First-principles data

Within HSE06+D3, AlGaS₂Se (space group Cmc2₁, no. 36) (under biaxial strain of +1.6% in the (010) plane) is found to have an atomic volume of 21.3 A^3/atom.

Within r2SCAN, the hafnium nitride HfN (space group P6₃/mmc, no. 194) (uniaxially strained by -2.25% along [0001], zero transverse strain) is found to have a mean distance to the closest neighbouring atom of 2.248 angstrom, a min. Hf–1NN distance of 2.248 angstrom and a distance from Hf to its farthest first-shell neighbor of 2.248 angstrom.

RhCu₃Ag₂ intermetallic (space group Amm2, no. 38) was studied in HSE06, where its formation energy per atom equals 0.11 eV per atom.

Within PET-OMAD-S (machine-learned potential), the barium technetium selenide Ba₂TcSe₄ (space group I4/mmm, no. 139) (under biaxial strain of -1.2% in the (100) plane) is found to have an atomic volume of 26.8 A^3/atom.

Within PBEsol, NaAlSiO₄ (space group I4̄, no. 82) (same cell size and shape as AgAlSiO₄) is found to have a bulk modulus B of 60 GPa. When unstrained NaAlSiO4 (calcium ferrite type, Pnma) is measured, the bulk modulus is 185 GPa (third-order Birch-Murnaghan fit, K0 and K0' both refined, X-ray diffraction).

TaCo₂ intermetallic (space group Fd3̄m, no. 227) (under biaxial strain of +0.75% in the (001) plane) was studied in PET-OMat-S (machine-learned potential), where its E_strain equals 1.579 meV atom⁻¹ and its average in-plane stress (tensile positive) equals 2.624 GPa.

Hf₄Ti₂SiGe₃ (space group Amm2, no. 38) (+2.4% [100] uniaxial strain) was studied in SOGGA, where its N(E) within ~0.2 eV of EF equals 0.886 states/eV per atom, its E_strain equals 5.492 meV atom⁻¹ and its stress along the uniaxial loading direction (positive for tension) equals 4.197 GPa.

Within r2SCAN, Sr2YFe3O9 (space group P-3m1) is found to have an atomic volume of 11.1 A^3/atom.

WCo₃ intermetallic (space group P6̄m2, no. 187) was studied in PBEsol, where its net magnetization equals 0.95 Bohr magnetons per atom.

the lanthanum manganese zinc germanide La₂Mn₃ZnGe₄ (space group P4̄m2, no. 115) was studied in SevenNet-l3i5 (machine-learned potential), where its formation energy per atom equals -0.49 eV per atom.

Within r²SCAN+rVV10, Mg₆GeO₈ (space group Fm3̄m, no. 225) (+1.6% (001) biaxial strain, out-of-plane dimension fixed) is found to have an electron band mass of 0.36 m_e.

TaW₃Mo₄Ru₄Pt₄ (space group Immm, no. 71) (under biaxial strain of -3% in the (001) plane) was studied in r2SCAN, where its lattice parameter a equals 7.589 angstrom, its cell length b equals 7.594 angstrom, its length of lattice vector c equals 8.047 angstrom, its mass density equals 16.48 g cm⁻³, its mean distance to the closest neighbouring atom equals 2.669 angstrom and its min. W–1NN distance equals 2.648 angstrom.

Within mBEEF, the silver indium selenide AgInSe₂ (space group R3̄m, no. 166) is found to have a formation energy per atom of -0.33 eV per atom. As measured, AgInSe2 (I-42d) has a formation enthalpy of -241.8 kJ/mol.

Within r2SCAN, TaNb₂MoW₁₂ intermetallic (space group Fmmm, no. 69) (under 8 GPa pressure) is found to have a N(E) within ~0.4 eV of EF of 0.395 states/eV per atom.

Within PBEsol, Sc₃Ni₂Ag intermetallic (space group P4/mmm, no. 123) (remark: without LO-TO splitting) is found to have an ω_max(Γ) of 263 cm-1.

Sc₂Hf₂CoIrCu₂ (space group P4̄m2, no. 115) was studied in PET-OMat-S (machine-learned potential), where its single-crystal elastic constant C44 equals 59.44 GPa, its νH equals 0.343, its polycrystalline P-wave velocity equals 4.363 km/s, its aggregate shear-wave velocity VS equals 2.132 km/s and its Debye temperature ΘD from the average sound velocity equals 279.0 K.

Within optB88-vdW, C₂₈H₂₂O₂S₄ (space group P2₁/c, no. 14) (under 4 GPa pressure) is found to have a calculated lowest direct bandgap of 1.240 eV.

the potassium mercury phosphide K₄HgP₂ (space group R3̄m, no. 166) was studied in B3LYP, where its calculated E_gap equals 2.05 eV.

CdZn₃SeTe₃ (space group Amm2, no. 38) was studied in Stillinger-Weber (force field), where its bulk modulus B equals 64 GPa.

Rh₃Co₄Ni intermetallic (space group Pm, no. 6) was studied in PBEsol, where its atomic volume equals 11.7 A^3/atom.

the yttrium scandium gallium selenide Y₃ScGa₂Se₆ (space group Cm, no. 8) (under biaxial strain of +1.6% in the (100) plane) was studied in r²SCAN+SOC, where its N(E) within ~0.4 eV of EF equals 0.465 states/eV per atom.

Within LDA, the lithium manganese chloride Li₂MnCl₄ (space group I4̄2m, no. 121) is found to have a GH of 5.86 GPa, a polycrystalline Young's modulus (Hill) of 15.87 GPa, a single-crystal elastic constant C11 of 20.39 GPa, a single-crystal elastic constant C12 of 15.24 GPa, a single-crystal elastic constant C13 of 16.94 GPa and a single-crystal elastic constant C33 of 25.61 GPa.

Within PET-OMat-S (machine-learned potential), the gold silicide Au₂Si (space group Fm3̄m, no. 225) is found to have a polycrystalline P-wave velocity of 3.336 km/s, an aggregate shear-wave velocity VS of 1.493 km/s and a Debye temperature ΘD from the average sound velocity of 189.7 K.

Within PBEsol, NdPt2SiGe (space group I4mm) (+2.4% shear strain between [001] and [100]) (remark: doubtful: the average over energy may be far from the value at the Fermi level itself, and can even change the other way) is found to have a N(E) within ~0.2 eV of EF of 1.572 states/eV per atom.

Within evGW0@PBEsol, the magnesium niobium oxide MgNb₂O₆ (space group P3̄1m, no. 162) is found to have a calculated lowest direct bandgap of 5.336 eV. Experimentally, MgNb2O6 (Pbcn) has an optical gap of 4.2 eV (single crystal, 15 K, optical absorption edge).

Within BEEF-vdW, C₄H₅AsO₄S (space group P1̄, no. 2) (remark: doubtful: it includes the strain energy of another functional's geometry) is found to have a formation energy per atom of -0.39 eV per atom.

the magnesium titanium nitride MgTiN₂ (space group R3̄m, no. 166) was studied in RPA@r²SCAN, where its formation energy per atom equals -1.44 eV per atom.

Within PBEsol, Mn₂CoPd₉ intermetallic (space group P4/mmm, no. 123) is found to have a lattice parameter a of 3.828 angstrom, a length of lattice vector c of 11.55 angstrom, a mass density of 11.05 g cm⁻³ and a mean distance to the closest neighbouring atom of 2.694 angstrom.

FeIr₂Zn intermetallic (space group P4/mmm, no. 123) was studied in PBEsol (remark: not the ground state; without LO-TO splitting), where its ω_max(Γ) equals 284 cm-1.

CH3Cl (space group Cmc21) (at 1.5 GPa) was studied in vdW-DF3-opt2, where its atomic volume equals 10.1 A^3/atom.

the calcium lanthanum indium silicide Ca₂LaInSi (space group I4mm, no. 107) was studied in PBEsol, where its N(E) within ~0.2 eV of EF equals 1.015 states/eV per atom.

the barium cobalt gold nitride Ba₂CoAuN (space group P4/mmm, no. 123) was studied in PBEsol, where its N(E) within ~0.2 eV of EF equals 0.456 states/eV per atom.